Crystal, Space group, System, Theory, Remark, Result, experiment
MnPt4Zn, P4/mmm, -, PET-OMat-S (machine-learned potential), not the ground state; without LO-TO splitting, highest-frequency Γ mode without LO–TO splitting 240 cm⁻¹, -
TaW₃SSe₇, "P3m1, trigonal", under uniaxial strain of -1% in the [112̄0] direction, vdW-DF-cx, -, DOS within ~0.4 eV of E_F 0.200 states/eV per atom, -
Ni2ZrSnO6, R3, spins alternating (0001) planes, r2SCAN, -, maximum local spin moment 1.616 Bohr magnetons; energy with respect to the ferromagnetically initialized state -29.90 meV per Ni atom, -
MgCoSn₂, "Cmcm, orthorhombic", same cell size and shape as MgIrSn₂, r2SCAN, -, calculated band gap E_g 0.0 eV, -
FeGaO₄, "I4₁md, tetragonal", biaxially strained by +0.8% in the (001) plane, r2SCAN, doubtful: the gap is so narrow that the bands may be crossed or inverted, calculated band gap E_g 0.1 eV, -
titanium diselenide, "Pa3̄, cubic", -, r²SCAN+rVV10, -, atomic volume 21 Å³/atom, TiSe2 (P-3m1): volume = 21.60 Å³/atom (diffraction)
InBPSb, "P3m1, trigonal", "-3.6% [11̄00] uniaxial strain, lateral dimensions fixed", HSE06, -, calculated smallest valence-to-conduction band gap at the same k-point 1.196 eV, -
Fe₇Pd, "Pmmm, orthorhombic", -, vdW-DF-C09, doubtful: it includes the strain energy of another functional's geometry, formation energy 0.1 eV per atom, -
Co₂Se, "Cmcm, orthorhombic", -, rev-vdW-DF2, -, "DOS within ~0.2 eV of E_F 0.876 states/eV per atom; degree of spin polarisation around E_F 17.38 %; maximum local spin moment 1.162 Bohr magnetons; E_MCA (positive: easy axis, negative: easy plane) 0.179 meV/atom; MAE density (easy axis if positive) 1.886 MJ/m³; μ_orb of the most magnetic element 0.045 Bohr magnetons", -
KHg4Bi3, P4/mmm, -1.5% biaxial strain in the (001) plane, PBEsol, doubtful, DOS within ~0.2 eV of E_F 0.433 states/eV per atom, -
Bi₂Al₂Te₃S₃, "Pm, monoclinic", -, r²SCAN+rVV10, -, calculated band gap E_g 0.7 eV, -
InAl₂C, "P6₃/mmc, hexagonal", -, r²SCAN+D4, -, DOS within ~0.2 eV of E_F 0.117 states/eV per atom, -